First-principles data

Within PET-OMAD-S (machine-learned potential), CGe2Si5 (space group I-42m) is found to have a volume per atom of 18 Å³ per atom. Within PBEsol+D3, cubic F6InKNaRb (space group F-43m, #216) is found to have an isotropic shear modulus μ (Hill approximation) of 25.59 GPa, a VRH-averaged elastic modulus E of 65.69 GPa, a highest Gamma-point phonon wavenumber of the calculated cell of 517.4 cm-1, a VRH Poisson's ratio of 0.284, a longitudinal wave speed cL in a polycrystal of 4.610 km s⁻¹ and a transverse acoustic velocity vT in polycrystalline form of 2.534 km s⁻¹. Measurements on Cu (Fm-3m) find a plasma energy of 9.3 eV (bulk) and a plasma energy of 9.3 eV (optical constants). Measurements on Cu (phase not stated) find a plasma energy of 8.8 eV (Drude plasma energy). Within GGA-PBEsol, dhcp copper is found to have a DOS within ~0.2 eV of EF of 0.312 states/eV per atom, an orientationally averaged unscreened plasma frequency of 8.716 eV, a basal-plane Drude plasma energy ħω_p of 8.716 eV, a c-axis unscreened plasma energy of 8.717 eV, a direction-averaged ρλ of 6.696 10⁻¹⁶ Ω m² and a basal-plane resistivity scaling figure of merit (ρ0λ) of 6.561 10⁻¹⁶ Ω m². In experiments on unstrained BaZrO3 (cubic perovskite, Pm-3m), the smallest direct gap is 4.89 eV (UV-visible transmittance). cubic BaZrO3 (space group Pm-3m) (-2% uniaxial strain along [001]) was studied in rSCAN, where its calculated min. direct gap equals 3.890 eV. monoclinic Li4N6PbSnSr3 (space group Cm, #8) was studied in optB88-vdW (remark: doubtful), where its hole conductivity effective mass (directional harmonic mean) equals 0.593 mₑ. LaZn3Si (space group I4mm) was studied in GGA-PBEsol, where its basal-plane resistivity scaling figure of merit (ρ0λ) equals 18.68 10⁻¹⁶ Ω m², its (ρλ)_c equals 32.70 10⁻¹⁶ Ω m², its VRH Poisson's ratio equals 0.235, its longitudinal wave speed cL in a polycrystal equals 4.993 km s⁻¹, its transverse acoustic velocity vT in polycrystalline form equals 2.939 km s⁻¹ and its Debye temperature from elastic constants equals 368.7 K. Within rVV10, Sn3Te4 (space group R-3m) (remark: without LO-TO splitting) is found to have a top zone-centre optical mode of 146 cm-1. Within SevenNet-0 (machine-learned potential), tetragonal AgBaNaPbSe4 (space group I-4, #82) is found to have a K0 of 29 GPa. Within r²SCAN, orthorhombic MgSeTe2Zn2 (space group Imm2, #44) (+6.75% shear strain between [100] and [010]) is found to have a calculated electronic band gap of 2.1 eV. Ga5Al3Sb8 (space group Amm2) was studied in PET-OMAD-S (machine-learned potential), where its ΔHf equals -0.1 eV atom⁻¹. orthorhombic Ir3Li3Si2SnTi3 (space group Imm2, #44) was studied in r²SCAN, where its volume per atom equals 14 Å³ per atom. Within r²SCAN, tetragonal CoHf4Si (space group I422, #97) (on the lattice of Ta4CoSi) is found to have a (ρλ)_c of 9.787 10⁻¹⁶ Ω m². cubic Ga2Pd (space group Fm-3m, #225) was studied in r2SCAN+SOC, where its volume per atom equals 17 Å³ per atom. Within GGA-PBEsol, tetragonal aluminum monoxycarbide (Al2CO) (space group I-42d, #122) is found to have a K0 of 159 GPa. Within GGA-PBEsol, monoclinic ClN3Pb (space group P21/m, #11) (+0.8% uniaxial strain along [001]) is found to have a lowest optical-branch frequency at the BZ center (negative for an imaginary mode) of 33.39 cm-1, an average high-frequency dielectric constant of 5.471 and a long-wavelength refractive index n∞ averaged over polarisation directions of 2.339. Within HSE, monoclinic MgNi2O3 (space group C2/m, #12) is found to have a magnetic moment per atom of 0.0 Bohr magnetons per atom. Within HSE, monoclinic GePbSi6 (space group Cm, #8) is found to have a volume per atom of 22 Å³ per atom. Within r²SCAN, Nb2OsNiSn2 (space group I-42d) is found to have a calculated density of 9.817 g/cm³, an average nearest-neighbour interatomic distance of 2.610 Å, a lattice parameter along the a axis of 6.110 Å, a c lattice constant of 12.18 Å and an average distance from the Os site to its 8 nearest neighbors of 2.665 Å. Within HSE, SrYCd4 (space group I-4m2) (on the lattice of SrYGa4) is found to have a calculated electronic band gap of 0.0 eV. Within r²SCAN, monoclinic ordered ZnS0.25Te0.75 (space group C2/m, #12) is found to have a ΔHf of -0.3 eV atom⁻¹. Within r²SCAN, tetragonal GaSb3Ti2 (space group P-4m2, #115) is found to have a DOS within ~0.2 eV of EF of 0.439 states/eV per atom, an orientationally averaged unscreened plasma frequency of 3.550 eV, a basal-plane Drude plasma energy ħω_p of 4.183 eV, a c-axis unscreened plasma energy of 1.679 eV, a direction-averaged ρλ of 20.68 10⁻¹⁶ Ω m² and a basal-plane resistivity scaling figure of merit (ρ0λ) of 14.97 10⁻¹⁶ Ω m². Within SCAN+rVV10, cubic CaCdNaP (space group F-43m, #216) is found to have a ΔHf of -0.5 eV atom⁻¹. Within TM, tetragonal Ca2Rh (space group I4/mmm, #139) is found to have a DOS within ~0.2 eV of EF of 0.542 states/eV per atom and an average vF of 5.790 10⁵ m/s. tetragonal zinc silicate (Zn2SiO4) (space group I-42m, #121) was studied in MACE-MPA-0 (machine-learned potential) (remark: without LO-TO splitting), where its top zone-centre optical mode equals 855 cm-1. tetragonal AgCa2 (space group I4/mcm, #140) was studied in vdW-DF3-opt1, where its ΔHf equals -0.3 eV atom⁻¹. Within HSE, rhombohedral MoRu3Si4 (space group R3, #146) is found to have a ΔHf of -0.7 eV atom⁻¹. tetragonal La2MgNPt (space group P4/mmm, #123) was studied in HSE, where its DOS within ~0.2 eV of EF equals 0.429 states/eV per atom, its isotropic shear modulus μ (Hill approximation) equals 46.82 GPa, its VRH-averaged elastic modulus E equals 119.8 GPa, its c11 equals 153.2 GPa, its c12 equals 66.59 GPa and its c13 equals 53.10 GPa. Within r2SCAN+rVV10, CuAuCdSnTe4 (space group I-4) is found to have a ΔHf of -0.2 eV atom⁻¹. Within r²SCAN, orthorhombic AgSe3SrY (space group Cmcm, #63) is found to have a volume per atom of 26 Å³ per atom. When CuAlS2 (I-42d) is measured, the band gap is 3.5 eV (optical absorption and thermoreflectance). Within HISS, chalcopyrite copper aluminum disulfide (space group I-42d, #122) is found to have a calculated electronic band gap of 3.6 eV. In the lab, unstrained As2Te3 (alpha, monoclinic, C2/m) shows a highest zone-centre phonon of 200 cm⁻¹ (powder, 300 K, Raman spectroscopy). Within r2SCAN+D3(BJ), alpha-arsenic telluride (-4.5% uniaxial strain along [001], other dimensions held) (remark: without LO-TO splitting) is found to have a top zone-centre optical mode of 204 cm-1. Within r²SCAN, K2NiF4-type dicalcium silicate (+2% biaxial strain in the (100) plane) is found to have a calculated electronic band gap of 4.8 eV.